Simulation summary

When NbIr4 (I4/m) is calculated with HSE06, the theoretical band gap is 0.00 eV. We ran SOGGA on ZnHg2Te3 (I-4m2) and found that its C44 is 23.64 GPa, its isotropic Poisson ratio (VRH) is 0.340, its longitudinal sound velocity vl (polycrystalline) is 3.036 km s⁻¹, its speed of sound (shear waves, polycrystal) is 1.495 km s⁻¹ and its Debye temperature (elastic) is 157.7 K. When AlSiCN (P3m1) is calculated with PBEsol, the volume per atom is 10.4 Å3/atom. We ran HSE06 on As2O2S (C2/c) and found that its theoretical band gap is 2.65 eV. We ran rVV10 on ZnTlF6 (P-1) (remark: doubtful: it relaxed to a cell whose proportions differ from the given one's by over 8%; without LO-TO splitting) and found that its highest-frequency Γ mode without LO–TO splitting is 452 cm-1. We ran PET-OMAD-S (machine-learned potential) on Zr6WPt (I4/mmm) (at 1.5 GPa) and found that its volume per atom is 19.7 Å3/atom. When TiCu2Ni2 (I4/mmm) is calculated with MACE-MPA-0 (machine-learned potential), the volume per atom is 12.5 Å3/atom. When ZnSiN2 (zinc silicon nitride) (P3m1) is calculated with HSE06, the theoretical direct band gap is 2.076 eV. When CuTlI4 (I-4) is calculated with PET-OMat-S+D3(BJ) (machine-learned potential), the Voigt–Reuss–Hill shear modulus is 7.84 GPa, the modulus of elasticity (Hill average) is 19.86 GPa, the C11 is 20.15 GPa, the C12 is 10.76 GPa, the C13 is 11.45 GPa and the C33 is 20.36 GPa. When TiIrNiZn (I-4m2) is calculated with HSE06, the volume per atom is 13.3 Å3/atom. We ran LDA on Rb2NaAlH6 (Fm-3m) and found that its conduction-band effective mass is 0.37 mₑ. We ran SevenNet-l3i5 (machine-learned potential) on WNb2Rh3 (P4/mmm) and found that its Voigt–Reuss–Hill shear modulus is 50.53 GPa, its modulus of elasticity (Hill average) is 141.8 GPa, its C11 is 321.1 GPa, its C12 is 177.5 GPa, its C13 is 216.5 GPa and its C33 is 337.4 GPa. When LiNbO3-type zinc tin trioxide (R3c) (uniaxial strain ε = +3% along [1-100]) is calculated with PBEsol, the volume per atom is 11.4 Å3/atom. When BaAu2Ga2 (I4/mmm) (uniaxial strain ε = +2.25% along [001]) is calculated with PET-OMat-S (machine-learned potential), the volume per atom is 24.2 Å3/atom. We ran PBEsol on Ti3Nb3C4N2 (P4mm) and found that its softest optical mode frequency at q = 0 (negative if unstable) is 112.9 cm-1. We ran r2SCAN+rVV10 on Mg3BN3 (P63/mmc) (+1% biaxial strain in the (11-20) plane) and found that its theoretical direct band gap is 1.807 eV. When MgCu2GeTe3Se (Cm) is calculated with r2SCAN0, the theoretical band gap is 1.90 eV. When ZnGa2Se4 (zinc selenogallate) (I-42m) (keeping the ZnIn2Se4 lattice) is calculated with LDA, the theoretical direct band gap is 0.516 eV. Experiment gives unstrained ZnGa2Se4 (defective stannite, I-42m) a band gap of 2.32 eV (single crystal, 298 K, optical absorption). We ran r2SCAN+rVV10 on Cs2PoBr2Cl4 (I4/mmm) (remark: doubtful: it includes the strain energy of another functional's geometry) and found that its formation energy from the elements is -1.63 eV/atom. When RbCu3OSe (P3m1) is calculated with rev-vdW-DF2, the hole effective mass (harmonic mean over directions) is 0.795 mₑ. We ran TM on Li4HF3 (Pm-3m) (+2.25% [110]/[001] shear strain) and found that its E(ε) − E(0) is 0.745 meV/atom and its shear component of the stress tensor is 1.381 GPa. When NaIrSe2 (R3m) is calculated with PET-OMat-S (machine-learned potential), the softest optical mode frequency at q = 0 (negative if unstable) is 94.73 cm-1, the κl,avg (300 K) is 4.883 W/m-K, the in-plane (⊥ c) lattice thermal conductivity at 300 K is 6.607 W/m-K, the lattice thermal conductivity κL along c at 300 K is 1.436 W/m-K and the directionally averaged lattice thermal conductivity at 300 K without isotope scattering is 4.925 W/m-K. We ran HSE06 on Sc4FeRu3 (Im-3m) and found that its theoretical band gap is 0.00 eV. When anhydrite (CaSO4) (Cmcm) is calculated with PBEsol, the volume per atom is 12.6 Å3/atom. Experimentally, it has a volume of 12.63 Å³/atom (diffraction). When Ag2CuSbSe4 (I-42m) is calculated with PET-OMat-S (machine-learned potential), the bulk modulus B0 is 51 GPa. We ran HSE06 on HgBe4S5 (I-4m2) and found that its theoretical direct band gap is 3.151 eV, its hole effective mass (harmonic mean over directions) is 0.648 mₑ, its Voigt–Reuss–Hill shear modulus is 51.93 GPa, its modulus of elasticity (Hill average) is 130.5 GPa, its C11 is 165.1 GPa and its C12 is 31.51 GPa. When Ga2Al2As3Sb (C2) (-1% biaxial strain parallel to (001)) is calculated with HSE06 (remark: without LO-TO splitting), the highest-frequency Γ mode without LO–TO splitting is 363 cm-1. When TaTiCo4Al4 (Cmmm) is calculated with HISS, the density of states within about 0.4 eV of the Fermi energy is 0.271 states/eV per atom, the spin polarization around the Fermi energy is -1.02 % and the largest local spin magnetic moment μ_spin is 1.849 Bohr magnetons. When Sc3ZnGa3Ge2 (P-62m) is calculated with MACE-MPA-0 (machine-learned potential) (remark: without LO-TO splitting), the highest-frequency Γ mode without LO–TO splitting is 239 cm-1. We ran optB86b-vdW on Cu2NiSiS3Te (Cm) and found that its density of states within about 0.2 eV of the Fermi energy is 0.636 states/eV per atom, its spin polarization around the Fermi energy is -15.55 % and its largest local spin magnetic moment μ_spin is 0.826 Bohr magnetons. When Si2Te3 (P-31m) is calculated with LDA, the C33 is 36.81 GPa, the C44 is 7.56 GPa, the max. Γ phonon freq. (computed cell) is 494.9 cm-1 and the isotropic Poisson ratio (VRH) is 0.317. When CdSnPAs (I2_12_12_1) ((100) in-plane biaxial strain of +2%, no out-of-plane cell relaxation) is calculated with r2SCAN, the softest optical mode frequency at q = 0 (negative if unstable) is 54.75 cm-1.